First-principles data

Crystal, Space group, measured, Method, Result
KGeCl3 (potassium trichlorogermanate), #19, -, r²SCAN+rVV10, wavenumber of the strongest IR band 231 cm^-1; integrated intensity of the strongest infrared band 210 km/mol per formula unit; total IR intensity per unit volume 5.87 km/mol per Å³; strength of the most intense infrared absorption line normalised to the summed strength of all lines 26 %; highest Γ-point phonon frequency without LO–TO splitting 328 cm^-1
K3FeO3, #12, -, r²SCAN+rVV10, maximum atomic magnetic moment μ_max 3.50 μ_B; magnetisation μ0M 0.00 T; min(E_non-FM) − EFM -100 meV per magnetic atom
NiAl2O4 (nickel(II) aluminate), #74, NiAl2O4 (Fd-3m): formation enthalpy = -1915.9 kJ/mol (298 K), r²SCAN+rVV10, enthalpy of formation -2.7 eV/atom
Ca2ZnN2, #139, "formation enthalpy = -378.9 kJ/mol (powder, high-temperature oxide melt drop solution calorimetry)", the RPA on formation and cohesion (on PBE's orbitals), energy of formation from the elements within the RPA -0.75 eV/atom; E_coh (RPA) 3.50 eV/atom